First-principles data

Within PBEsol+DMFT, FeAu3 (space group Pmmn) (on the lattice of TaAu3) is found to have a largest long-lived d-shell local moment in the paramagnetic state of 2.850 μB and an instantaneous d-shell moment (maximum over sites) of 2.923 μB.
AlCoRuHf (space group F4̄3m) was studied in PBEsol, where its cell volume per atom equals 14 Å^3/atom.
Within PBEsol+D3(BJ), Cd2AlNO2 (space group Cmc21) (remark: doubtful) is found to have a hole conductivity effective mass (directional harmonic mean) of 2.187 m_e.
PbCdF₆ (space group R3̄) (cell parameters taken from MgPbF₆) was studied in LDA, where its computed band gap equals 2.4 eV.
Within PBEsol, Ga7N3SbAs3 (space group R3) is found to have an energy relative to the composition-weighted average of Ga₇N₃As₄ and Ga₇N₃Sb₄ in their R3 forms of 14.56 meV/atom.
Within MS1, ScV3O4Cl4 (space group Fmm2) is found to have a maximum atom-resolved spin moment of 1.869 μB.
Zn₂AgPd₂Ca (space group P3̄m1) was studied in HSE03, where its computed band gap equals 0.0 eV.
Within PBEsol, InZn₃YO₆ (space group R3m) is found to have a second-order elastic constant C13 of 80.16 GPa, a second-order elastic constant C33 of 185.2 GPa, a second-order elastic constant C44 of 36.05 GPa, a νH of 0.357, a polycrystalline longitudinal sound velocity of 5.565 km/s and a polycrystalline shear wave velocity of 2.624 km/s.
K6B2As3P (space group P1) was studied in r2SCAN, where its εs equals 9.
Experimentally, unstrained CuNbO3 (C2/m) has a band gap of 2.0 eV. CuNbO3 (space group C2/m) (+3% biaxial strain in the (100) plane) was studied in HSE06, where its computed band gap equals 2.4 eV.
SnGe2 (space group P-3m1) (+0.5% biaxial strain in the (0001) plane) was studied in LDA, where its computed band gap equals 0.0 eV.
Sr₂TeBrCl (space group P3m1) was studied in PET-OMat-S+D3(BJ) (machine-learned potential), where its cell volume per atom equals 33 Å^3/atom.
Na3Hg2In3Te8 (space group P-4) was studied in r2SCAN, where its cell volume per atom equals 38 Å^3/atom.
Within HSE06, Al₆P₅As (space group C222) (under 3 GPa pressure) is found to have a computed band gap of 2.1 eV.
Within r2SCAN, Mg2SSe (space group P-4m2) (on the lattice of Pt2SSe) is found to have a computed minimum vertical band gap of 0.160 eV.
stannite-type copper zinc tin selenide (ε_biax = +2% in the (110) plane, all other strains zero) was studied in r2SCAN, where its lowest ω_opt(Γ) (< 0 if imaginary) equals 62.16 cm^-1.
YAg₂Sr (space group Fm3̄m) was studied in HSE06, where its bulk modulus equals 44 GPa.
Within r2SCAN+SOC, YBC (space group P6̄m2) is found to have a computed band gap of 0.0 eV.
As measured, NbN (Fm-3m) has a volume of 10.57 Å³/atom (diffraction). Within r2SCAN, NbN (space group P-62m) is found to have a cell volume per atom of 11 Å^3/atom.
Within TM, ordered Ba₀.₅Sr₀.₅Mg₂ (space group Imm2) (cell parameters taken from BaSrAl₄) is found to have a DOS near EF (about ±0.2 eV) of 0.773 states/eV per atom.
In the lab, In0.5Ga0.5P (alloy, F-43m) shows a band gap of 1.9 eV (298 K, direct, random alloy (disordered Ga/In)). ordered In₀.₅Ga₀.₅P (space group P3m1) was studied in M06-SX, where its computed minimum vertical band gap equals 1.530 eV.
Within HSE06+BSE, Ca2CdO3 (space group P-3m1) is found to have a refractive index n at 589 nm with electron-hole interaction of 2.133.
Within r2SCAN, PbBiO2F (space group P21/m) is found to have a computed band gap of 2.7 eV.
Within optB88-vdW, Pb2CdS3 (space group Immm) is found to have a cell volume per atom of 25 Å^3/atom.